DFT results

At the r²SCAN level, Cd2Pd18Zr4C [I4mm, tetragonal] (spin polarisation off) shows a theoretical band gap of 0.00 eV.
According to HSE06, Zr2N2S [P63/mmc] has a theoretical band gap of 1.43 eV. When Zr2N2S (P63/mmc) is measured, the optical gap is 2.9 eV (film, nanostructure, 99 nm, ellipsometry).
According to HSE06, LuNaO2 [R-3m, rhombohedral] has a theoretical band gap of 5.59 eV.
At the B3LYP level, CdMg26Se27 [Fm-3m, cubic] shows a theoretical band gap of 2.89 eV.
At the r2SCAN+rVV10 level, Na2Mg(SO3)2·2H2O [P-1, triclinic] shows a theoretical band gap of 5.57 eV.
At the r2SCANh level, B2AsP [I-42d, tetragonal] shows a theoretical band gap of 1.86 eV.
At the HSE06+D3 level, Sc3BO6 [Cmc21, orthorhombic] shows a theoretical band gap of 5.66 eV.
At the r²SCAN level, NiZr2As2 [P63/mmc, hexagonal] shows a theoretical band gap of 0.00 eV.
According to HSE06, Ba2YInTe5 [Cmc21] has a theoretical band gap of 1.45 eV. As measured, Ba2YInTe5 (Cmc21) has a band gap of 1.36 eV (powder, diffuse reflectance).
At the r²SCAN level, InNaS2 [Pna21, orthorhombic] shows a theoretical band gap of 2.61 eV. In the lab, InNaS2 (R-3m) shows a band gap of 2.3 eV.
At the DD-r2SCANH with spin-orbit coupling level, Al2Hg3Se6 [C2, monoclinic] shows a theoretical band gap of 1.70 eV.
At the an optimally tuned hybrid with spin-orbit coupling level, Ag2SrGeS4 [I222, orthorhombic] shows a theoretical band gap of 1.79 eV. In experiments on Ag2SrGeS4 (tetragonal Ag2BaGeS4 type, I-42m), the band gap is 1.73 eV (powder, diffuse reflectance).